Task: estimate the HSE06 result for PdF3 (R-3).
Answer: theoretical band-gap energy 2.78 eV

Q: What does HSE06 give for PdCuKSe5 (P2_1/m)?
A: The theoretical band-gap energy is 1.80 eV.

Task: estimate the HSE06 result for Cd2Cs3F7 (P4/mmm).
Answer: theoretical band-gap energy 5.72 eV

Task: estimate the HSE06 result for In2Cs2Br5Cl (I4mm).
Answer: theoretical band-gap energy 1.24 eV

Q: What does r²SCAN+U give for BiMnO3 (R3)?
A: The theoretical band-gap energy is 0.00 eV.
When BiMnO3 (monoclinic distorted perovskite, C2/c) is measured, the band gap is 0.9 eV (powder, soft X-ray emission and absorption).

Q: What does r²SCAN+rVV10 give for GeAsTe (R-3m)?
A: The theoretical band-gap energy is 0.00 eV.

Task: estimate the r2SCAN result for CoNiAc2O6 (R-3).
Answer: theoretical band-gap energy 0.33 eV

Task: estimate the HSE06 result for AuAgRb2I6 (P2_1/c).
Answer: theoretical band-gap energy 1.02 eV

Q: What does r²SCAN+D4 give for β-As2Te3 (R-3m)?
A: The theoretical band-gap energy is 0.33 eV.
Experiment gives As2Te3 (alpha, monoclinic, C2/m) a band gap of 0.46 eV.

Q: What does r²SCAN0 give for cubic perovskite MgCsCl3 (Pm-3m)?
A: The theoretical band-gap energy is 6.85 eV.
Measurements on MgCsCl3 (P63/mmc) find a band gap of 8.5 eV.

Task: estimate the HSE06 result for ZnCaO2 (I4_1/amd).
Answer: theoretical band-gap energy 4.06 eV

Task: estimate the HSE06 result for NS2O2 (Cm).
Answer: theoretical band-gap energy 2.41 eV